Simulation summary

- Mn3Co2O8 [Pmn2_1]: r²SCAN+U Pugh's ratio B/G 2.42, longitudinal wave velocity 7.03 km s⁻¹, S-wave velocity VS 3.63 km s⁻¹, average speed of sound 4.06 km s⁻¹, Debye temp. 559 K, κL,min 1.7 W/m-K
- Rb2NaPbF6 [I4/m]: DFT (r2SCAN) highest spin moment in any atom-centred sphere 0.17 μB
- Zn2Cu4VTi [P4/mmm]: DFT (r2SCAN) Fermi-level density of states 0.44 per eV per atom
- Ti4C2BiS [P-6m2]: DFT (r2SCAN) calculated band gap including spin-orbit coupling 0.00 eV
- Zn4RuLa [Pmma]: DFT (r2SCAN) unscreened plasma frequency 3.67 eV, rms Fermi velocity ⟨v_F²⟩^(1/2) 4.62 ×10⁵ m/s, ρ0λ product 17.9 ×10⁻¹⁶ Ω m², min. plasma freq. 2.88 eV, maximum plasma frequency 4.01 eV, product of bulk resistivity and mean free path (ρ0λ) along the optimal axis 14.7 ×10⁻¹⁶ Ω m²
- Pt9V2Sc [P4/mmm]: DFT (r2SCAN) mean Bader atomic volume of scandium 9.1 Å^3, mean Bader atomic volume of vanadium 9.2 Å^3, mean Bader atomic volume of platinum 17.1 Å^3
- CuNi16La2 [R3m]: DFT (r2SCAN) shear modulus of elasticity 72.8 GPa, E-modulus 189 GPa, Poisson ratio 0.30, density 8.75 g cm⁻³, bulk modulus of elasticity 155 GPa, AU 0.10
- Rb2Au2SeS [Amm2]: r²SCAN+rVV10 3p-projected electron count per S site in the occupied bands 4.9, centre of gravity of the occupied S 3p states with respect to the top of the valence band -2.65 eV
- KFe(HSO4)(SO4)·2H2O [P1]: r²SCAN+U m*h,a 10 m₀
- AlGaZn2Y4 [R-3m]: DFT (r2SCAN) intensity reflection coefficient at 450 nm 54 %, intensity reflection coefficient at 550 nm 57 %, intensity reflection coefficient at 633 nm 55 %, intensity reflection coefficient at 650 nm 55 %
- HfIrSi [Pnma]: DFT (r2SCAN) (remark: metallic, and in good metals electrons carry most of the heat) Pugh's ratio B/G 1.84, longitudinal wave velocity 5.28 km s⁻¹, S-wave velocity VS 2.97 km s⁻¹, average speed of sound 3.30 km s⁻¹, Debye temp. 393 K, κL,min 1.0 W/m-K; vs experiment: Debye temperature = 325 K (polycrystal, calorimetric, T³ term of the normal-state heat capacity below 5 K)
- PaMnKSe4 [P2_1/m]: r²SCAN+rVV10 absolute value of eQV_zz/h at the manganese nucleus 24.1 MHz, highest-frequency Mn NQR line 6.84 MHz
- HfScY [Cmcm]: DFT (r2SCAN) mean net atomic charge of Y from Bader analysis 0.08 e, mean net atomic charge of Sc from Bader analysis 1.15 e, mean net atomic charge of Hf from Bader analysis -1.22 e
- monoclinic PbSeO4: r²SCAN shifted to the HSE06 gap refractive index in the long-wavelength limit 1.95, high-frequency dielectric constant 3.81, n(589 nm) 1.99, Δn(λ → ∞) 0.037, birefringence at a wavelength of 589 nm 0.037, Abbe coefficient 32; vs experiment: refractive index = 1.98 (at 589 nm, greatest principal value)
- ScHf2NbN4 [P2/m]: DFT (r2SCAN) N(EF) with SOC 0.31 per eV per atom, cohesive energy including spin-orbit coupling 7.01 eV per atom
- GaCaF5 [C2/c]: DFT (r2SCAN) shear modulus of elasticity 35.4 GPa, E-modulus 92.9 GPa, Poisson ratio 0.31, density 3.48 g cm⁻³, bulk modulus of elasticity 82.4 GPa, AU 4.2
- AgPdLa2 [P2_1/m]: DFT (r2SCAN) hyperbolic bandwidth 0.00 eV, interband ε2 averaged over 800–2500 nm 30
- SrBa3Ge2O8 [P-3m1]: DFT (r2SCAN) C11 113 GPa, C12 52.8 GPa, C13 48.6 GPa, C33 146 GPa, C44 34.1 GPa, C14 -20.2 GPa
- PuHCl5 [C2/c]: r²SCAN+rVV10 energy separation between the spin-up and spin-down valence band maxima 0.76 eV, energy separation between the spin-up and spin-down conduction band minima 1.28 eV
- NaSiP [Cmcm]: DFT (r2SCAN) imaginary part of the interband dielectric function at 3 eV 3.1, imaginary part of the interband dielectric function at 5 eV 14
- CuCoTa4 [P4/mcc]: DFT (r2SCAN) dNN(Co–Co) 2.45 Å, dNN(Cu–Cu) 2.45 Å, distance between the nearest tantalum and cobalt atoms 2.58 Å
- Li2CaRuF8 [Cmmm]: r²SCAN shifted to the HSE06 gap refractive index in the long-wavelength limit 1.54, high-frequency dielectric constant 2.38, n(589 nm) 1.56, Δn(λ → ∞) 0.095, birefringence at a wavelength of 589 nm 0.104, Abbe coefficient 45
- HfLa2N2S2 [I4/mmm]: DFT (r2SCAN) Pugh's ratio B/G 1.66, longitudinal wave velocity 5.59 km s⁻¹, S-wave velocity VS 3.23 km s⁻¹, average speed of sound 3.59 km s⁻¹, Debye temp. 400 K, κL,min 0.94 W/m-K
- Zn8NiSc3 [R3m]: DFT (r2SCAN) Vzz at the Ni nucleus 0.51 ×10²¹ V/m², EFG asymmetry (Ni) 0.00, absolute value of eQV_zz/h at the nickel nucleus 2.01 MHz, highest-frequency Ni NQR line 1.01 MHz
- beta-V3S: DFT (r2SCAN) K0 215 GPa
- CsC2N7O6 [P-1]: DFT (r2SCAN) formation energy per atom -0.09 eV per atom
- GaNiLa2 [P2_1/m]: DFT (r2SCAN) interband ε2 averaged over 800–2500 nm 35
- TiTaB4 [I-4m2]: DFT (r2SCAN) absolute value of eQV_zz/h at the tantalum nucleus 512 MHz, highest-frequency Ta NQR line 110 MHz
- P2Te2S9 [Cc]: r²SCAN+rVV10 distance between the nearest phosphorus and sulfur atoms 1.97 Å, distance between the nearest tellurium and sulfur atoms 2.42 Å
- IrFePb2O8 [Cmmm]: DFT (r2SCAN) 5d-projected electron count per Ir site in the occupied bands 6.3, centre of gravity of the occupied Ir 5d states with respect to the Fermi energy -4.34 eV, 2p-projected electron count per O site in the occupied bands 4.9, centre of gravity of the occupied O 2p states with respect to the Fermi energy -3.69 eV
- Sn2CuCoSc2 [P3m1]: DFT (r2SCAN) Fermi-level density of states 0.46 per eV per atom
- ZrIrPdCu [Pmmm]: DFT (r2SCAN) mean Bader atomic volume of zirconium 11.9 Å^3, mean Bader atomic volume of iridium 19.9 Å^3, mean Bader atomic volume of palladium 16.9 Å^3, mean Bader atomic volume of copper 12.2 Å^3